C5H5Br5 (P21/c): calculated and measured properties

Volume. Calculations give 16.01 Å³/atom with rVV10, 16.33 Å³/atom with r²SCAN+D3(BJ), 14.93 Å³/atom with PET-OMAD-S+D3(BJ) (machine-learned potential) and 16.03 Å³/atom with r²SCAN+rVV10. Experiment gives 16.50 Å³/atom (150 K, diffraction).